DFT results

cuprite dicopper oxide (111) surface, 12.4 Å thick film by DFT (PBEsol) → ionization potential 4.9 eV; vs expt.: ionisation energy = 5.62 eV (cuprite, simple cubic, (111) face, 300 K, photoemission with 6 eV laser light)
CaZnF4 (I41/a), (001) surface, 5.5 Å film by DFT (PBEsol) → ionization potential 8.2 eV
potassium iodide, (001) surface slab, ca. 10 Å thick, outermost potassium exchanged for cesium by DFT (PBEsol) → ionization potential 4.8 eV
zinc-blende CuCl (F-43m), (110) surface, 9.4 Å film by DFT (PBE) → ionization potential 5.2 eV
In₄ICl₃, 2D form by vdW-DF-cx (remark: doubtful) → ionization potential 4.9 eV
wolframite-type MgWO4 (P2/c), (010) surface, 17.3 Å film by DFT (PBEsol) → ionization potential 6.9 eV
WSeTe (R3m), sheet, 2 layers by PBE+D3(BJ) (remark: doubtful) → ionization potential 5.2 eV
Na2S, (111) film, about 11 Å thick, with Ag for the outermost Na by HSE06@PBE → ionization potential 6.1 eV
NaCl-type barium selenide (110) surface, 14.1 Å thick film by PBE+D3 → ionization potential 3.9 eV; vs expt.: BaSe (cubic, Fm-3m): ionisation energy = 4.7 eV (298 K, photoelectric threshold)
Pb3SnO4 (Pm), sheet, 1 layer by rev-vdW-DF2 (remark: doubtful) → ionization potential 5.2 eV
BaBiO2Cl (Cmcm), (100) surface, 11.6 Å film by DFT (PBE) → ionization potential 6.0 eV
BiSb₃Se₂Te₄ (Pm), 2D form, 1 layer thick by HSE06@PBE (remark: doubtful) → ionization potential 5.2 eV
1T-tin(IV) selenide (P3̄m1), 2D form, 4-layer stack by HSEsol → ionization potential 6.4 eV
PbMgO₂ (P4mm), 2D form, 2-layer stack by r²SCAN+rVV10 (remark: doubtful) → ionization potential 4.7 eV
InScN₂, (010) surface slab, ca. 9 Å thick, outermost scandium exchanged for yttrium by hybrid DFT (HSE06) → ionization potential 4.0 eV
GaInAs₂ (112̄0) surface (P3m1), 6.3 Å thick film by HSE03 → ionization potential 5.5 eV